Task: estimate the PET-MAD-S 1.6 (machine-learned potential) result for ZnSnP2 (space group P-4m2) (+1.6% biaxial strain in the (001) plane, other dimensions held).
Answer: strain energy 5.294 meV/atom and ⟨σ∥⟩ (tension positive) 2.270 GPa

Task: estimate the DFT-PBEsol result for Cd2Rb2F4BrCl (space group I4mm, #107) (under an applied pressure of 0.5 GPa).
Answer: relative volume variation -1.700 %

Task: estimate the DFT-PBEsol result for HfNb2N (space group P4/nmm) (+2% biaxial strain in the (001) plane).
Answer: strain energy 10.82 meV/atom and ⟨σ∥⟩ (tension positive) 5.759 GPa

Q: What does DFT (LDA) give for Mn3Si (space group P4/mmm)?
A: The total magnetic moment per atom is 0.00 Bohr magnetons per atom.

Q: What does SCAN0 give for ZrLi2O3 (space group Cmmm, #65)?
A: The computed minimum direct band gap is 6.970 eV.
When ZrLi2O3 (C2/c) is measured, the smallest direct gap is 5.5 eV (powder, UV-vis diffuse reflectance).

Q: What does OFR2 give for NiSi2 (space group P4/mmm, #123)?
A: The electronic density of states near the Fermi level (within about 0.2 eV) is 0.362 states/eV per atom and the average band velocity magnitude at EF is 6.428 10⁵ m/s.

Task: estimate the optB86b-vdW result for NaYSTe (space group R3m, #160).
Answer: E_form -1.61 eV/atom

Task: estimate the DFT-r2SCAN result for Li3PSe4 (space group I-42m, #121) (remark: without LO-TO splitting).
Answer: highest phonon wavenumber at q = 0 (without LO–TO splitting) 433 1/cm